First-principles data

[PBE] yttrium orthoniobate in No. 65, at 2.5 GPa: unit-cell edge length a = 6.916 Å, lattice parameter b = 7.122 Å, c-axis length = 3.233 Å, ρ = 5.127 g cm⁻³, mean nearest-neighbor separation = 2.027 Å, shortest Y–X distance (X in the first shell) = 2.215 Å [expt.: YNbO4 (β-fergusonite, C2/c) at ambient pressure: density = 5.57 g/cm³ (calculated from cell)]
[PBEsol] Sc2Ta2Al3 in P6/mmm, -0.5% biaxial strain in the (0001) plane: unit-cell edge length a = 5.204 Å, c-axis length = 5.276 Å, ρ = 7.150 g cm⁻³, mean nearest-neighbor separation = 2.694 Å, shortest Ta–X distance (X in the first shell) = 2.521 Å, distance from Ta to its farthest first-shell neighbor = 3.258 Å
[PBE] BiLi2AsF12 in No. 2 (remark: doubtful): unit-cell edge length a = 5.279 Å, c-axis length = 9.158 Å
[rVV10] FePS3 in C2/m, +0.75% biaxial strain in the (001) plane: unit-cell edge length a = 5.995 Å, lattice parameter b = 10.43 Å, c-axis length = 6.672 Å, ρ = 3.058 g cm⁻³, mean nearest-neighbor separation = 2.155 Å, shortest Fe–X distance (X in the first shell) = 2.513 Å [expt.: FePS3 (monoclinic layered, C2/m): a = 5.939, b = 10.296, c = 6.716 Å (powder XRD, on the paper's own axes); unstrained FePS3 (C2/m): density = 3.1 g/cm³ (X-ray density, X-ray diffraction)]